DFT results

## CuGaCl4 (P-42c, No. 112)
r2SCAN+rVV10 with independent particles and HSE06's gap, at long wavelengths results
long-wave birefringence by independent particles: 0.022
long-wave refractive index by independent particles: 1.81

## thortveitite-type Ca2As2O7 (C2/m, No. 12)
r2SCAN with independent particles and G0W0's gap, at long wavelengths results
long-wave birefringence by independent particles: 0.016
long-wave refractive index by independent particles: 1.63

## wurtzite InP
r2SCAN+rVV10 with independent particles and HSE06's gap, at long wavelengths results
long-wave birefringence by independent particles: 0.032
long-wave refractive index by independent particles: 2.98
expt.: InP (F-43m): refractive index = 3.4

## KNa3BaP2 (R3m)
r2SCAN+rVV10 with independent particles and HSE06's gap, at long wavelengths results
long-wave birefringence by independent particles: 0.106
long-wave refractive index by independent particles: 2.63

## GaSbO4 (P2_1/c, No. 14)
r2SCAN+rVV10 with independent particles and HSE06's gap, at long wavelengths results
long-wave birefringence by independent particles: 0.091
long-wave refractive index by independent particles: 1.94

## KSr2Ca2Ta3S12 (I-42d)
r2SCAN with independent particles and HSE06's gap, at long wavelengths results
long-wave birefringence by independent particles: 0.038
long-wave refractive index by independent particles: 2.16

## InSnF3 (R3m, No. 160)
r2SCAN with independent particles and HSE06's gap, at long wavelengths results
long-wave birefringence by independent particles: 0.373
long-wave refractive index by independent particles: 2.04

## Ba3(BO3)As (P6_3/mmc, No. 194)
r2SCAN with independent particles and HSE06's gap, at long wavelengths results
long-wave birefringence by independent particles: 0.002
long-wave refractive index by independent particles: 2.21

## Sr2NBr (R-3m, No. 166)
r2SCAN with independent particles and HSE06's gap, at long wavelengths results
long-wave birefringence by independent particles: 0.023
long-wave refractive index by independent particles: 2.10

## Sb2SiS2F6 (C2, No. 5)
r2SCAN+rVV10 with independent particles and HSE06's gap, at long wavelengths results
long-wave birefringence by independent particles: 0.082
long-wave refractive index by independent particles: 1.97

## LaSbO3 (I4mm, No. 107)
r2SCAN with independent particles and G0W0's gap, at long wavelengths results
long-wave birefringence by independent particles: 0.092
long-wave refractive index by independent particles: 2.11

## chalcopyrite ZnSnAs2 (I-42d)
r2SCAN with independent particles and r2SCAN's gap, at long wavelengths results
long-wave birefringence by independent particles: 0.031
long-wave refractive index by independent particles: 3.79

## NaCuS (Cmcm)
r2SCAN+rVV10 with independent particles and HSE06's gap, at long wavelengths results
long-wave birefringence by independent particles: 0.858
long-wave refractive index by independent particles: 2.32

## In2SiS3 (P-1, No. 2)
r2SCAN+rVV10 with independent particles and HSE06's gap, at long wavelengths results
long-wave birefringence by independent particles: 0.309
long-wave refractive index by independent particles: 2.84

## GaSn2Br5 (Pbcn, No. 60)
r2SCAN+rVV10 with independent particles and HSE06's gap, at long wavelengths results
long-wave birefringence by independent particles: 0.091
long-wave refractive index by independent particles: 2.44

## CsMg2BiH2 (P-3m1)
r2SCAN+rVV10 with independent particles and r2SCAN+rVV10's gap, at long wavelengths results
long-wave birefringence by independent particles: 0.473
long-wave refractive index by independent particles: 2.48

## KBr2Cl (P4/mmm, No. 123)
r2SCAN+rVV10 with independent particles and HSE06's gap, at long wavelengths results
long-wave birefringence by independent particles: 0.949
long-wave refractive index by independent particles: 1.87

## Hg3As2O2F8 (P-1, No. 2)
r2SCAN+rVV10 with independent particles and HSE06's gap, at long wavelengths results
long-wave birefringence by independent particles: 3.028
long-wave refractive index by independent particles: 3.15

## TiNb2O7 (Cm)
r2SCAN with independent particles and HSE06's gap, at long wavelengths results
long-wave birefringence by independent particles: 0.025
long-wave refractive index by independent particles: 2.20
expt.: TiNb2O7 (alloy, C2/m): refractive index = 2.37 (at 589 nm, spectroscopic ellipsometry)

## Ba3Nb6Si4O26 (P-62m)
r2SCAN with independent particles and HSE06's gap, at long wavelengths results
long-wave birefringence by independent particles: 0.118
long-wave refractive index by independent particles: 2.00

## In2Sn17 (P1)
r2SCAN+rVV10 with independent particles and HSE06's gap, at long wavelengths results
long-wave birefringence by independent particles: 0.489
long-wave refractive index by independent particles: 4.38

## BeInGaF4 (Pnma, No. 62)
r2SCAN with independent particles and HSE06's gap, at long wavelengths results
long-wave birefringence by independent particles: 0.227
long-wave refractive index by independent particles: 1.92

## NbSbO4 (Pna2_1, No. 33)
r2SCAN with independent particles and HSE06's gap, at long wavelengths results
long-wave birefringence by independent particles: 0.039
long-wave refractive index by independent particles: 2.31
expt.: refractive index = 2.419 (stibiocolumbite, at 589 nm, middle principal value, natural mineral, may contain Ta)

## Sr2Sb2O2Se3 (C2/m, No. 12)
r2SCAN+rVV10 with independent particles and HSE06's gap, at long wavelengths results
long-wave birefringence by independent particles: 1.358
long-wave refractive index by independent particles: 3.23

## 2H-SiC
r2SCAN+rVV10 with independent particles and HSE06's gap, at long wavelengths results
long-wave birefringence by independent particles: 0.057
long-wave refractive index by independent particles: 2.50
expt.: refractive index = 2.6686 (2H, at 500 nm); SiC (α (4H or 6H)): size of the birefringence = 0.043 (single crystal, at 589 nm)

## LiScIn2Cl6 (Fm-3m, No. 225)
r2SCAN+rVV10 with independent particles and HSE06's gap, at long wavelengths results
long-wave birefringence by independent particles: 0.000
long-wave refractive index by independent particles: 2.02

## Ca2RhH5 (I4mm, No. 107)
r2SCAN with independent particles and r2SCAN's gap, at long wavelengths results
long-wave birefringence by independent particles: 0.520
long-wave refractive index by independent particles: 2.67

## Li2CaTeI2 (R3m, No. 160)
r2SCAN+rVV10 with independent particles and HSE06's gap, at long wavelengths results
long-wave birefringence by independent particles: 0.012
long-wave refractive index by independent particles: 2.02

## Sn2TeI2 (R-3m, No. 166)
r2SCAN+rVV10 with independent particles and HSE06's gap, at long wavelengths results
long-wave birefringence by independent particles: 0.192
long-wave refractive index by independent particles: 3.52

## Pb2O3 (R-3, No. 148)
r2SCAN with independent particles and r2SCAN's gap, at long wavelengths results
long-wave birefringence by independent particles: 0.085
long-wave refractive index by independent particles: 2.37

## Sr2CuSbBr2 (R3m, No. 160)
r2SCAN+rVV10 with independent particles and HSE06's gap, at long wavelengths results
long-wave birefringence by independent particles: 0.392
long-wave refractive index by independent particles: 2.44

## RbInClF3 (Cmcm, No. 63)
r2SCAN with independent particles and HSE06's gap, at long wavelengths results
long-wave birefringence by independent particles: 0.091
long-wave refractive index by independent particles: 1.52